DFT results

crystal & space group & case & functional & remark & result & measured \\
\hline
silicon (Si) & - & - & DFT-LDA & - & calculated band gap E$_g$ 0.5 eV & band gap 1.12 eV (adamantine, 300 K) \\
GeSi3O8 & C2 & at 16 GPa & r²SCAN & without LO-TO splitting & highest Γ-point phonon frequency 1143 1/cm & - \\
monoclinic lithium sulfate & - & -2% axial strain in the [010] direction & RPBE & - & atomic volume 13 Å^3/atom & unstrained Li2SO4 (P21/c): volume 11.70 Å³/atom (diffraction) \\
orthorhombic Zr$_2$TiSiO$_8$ & Cmmm & - & MACE-MPA-0 (machine-learned potential) & without LO-TO splitting & highest Γ-point phonon frequency 771 1/cm & - \\
monoclinic Y$_2$TaNbO$_8$ & P2 & - & r²SCAN & - & atomic volume 12 Å^3/atom & - \\
hexagonal Ta$_2$NbN$_3$ & P$\bar{6}$m2 & +0.8% axial strain in the [1$\bar{1}$00] direction & MACE-MPA-0 (machine-learned potential) & - & atomic volume 11 Å^3/atom & - \\
Gd2Ni17Si9 & Fmmm & - & PBE+U & - & cell length a 10.82 Å; b lattice parameter 11.25 Å; c-axis lattice parameter 11.41 Å & - \\
La2Ag3Cu3Al4 & Amm2 & +1.6% uniaxial strain along [010], other dimensions held & r²SCAN & - & average nearest-neighbor distance 2.714 Å; minimum first-shell distance around Ag 2.669 Å; distance from Ag to its farthest first-shell neighbor 3.247 Å & - \\
orthorhombic Ge$_2$Si & Pmn2$_1$ & - & GGA-PBEsol & - & calculated E$_g$ (direct) 0.440 eV & - \\
NiCuAl2 & P4/mmm & on the lattice of RuCuAl2 & SevenNet-0 (machine-learned potential) & - & min. optical phonon freq. at Γ (imag. as negative) -30.05 1/cm & - \\
trigonal Zr$_4$Nb$_2$C$_3$N$_3$ & P$\bar{3}$m1 & +3.6% axial strain in the [11$\bar{2}$0] direction & GGA-PBEsol & - & cell length a 3.227 Å; c-axis lattice parameter 15.59 Å; density 7.280 g/cm³; average nearest-neighbor distance 2.249 Å; minimum first-shell distance around C 2.211 Å; distance from C to its farthest first-shell neighbor 2.315 Å & - \\
monoclinic K$_4$Na$_4$SiGe$_3$As$_8$ & C2 & (001) biaxial strain, ε = -2.4% & GGA-PBE & - & distance from As to its farthest first-shell neighbor 2.499 Å; out-of-plane strain ε$_⊥$ for the (001) orientation 2.548 % & - \\
orthorhombic W$_3$GeSi$_5$ & Fmm2 & at 12 gigapascals & GGA-PBEsol & - & calculated band gap E$_g$ 0.0 eV & - \\
In2NAs & R3m & - & GGA-PBEsol & - & DOS within ~0.2 eV of E$_F$ 0.185 states/eV per atom & - \\
hexagonal TiZn$_2$ & P6$_3$/mmc & - & GGA-PBE & doubtful & magnetic moment 0.4 Bohr magnetons per atom & - \\
ScBi2FeO6 & R3 & - & GGA-PBE & - & magnetic moment 0.5 Bohr magnetons per atom & - \\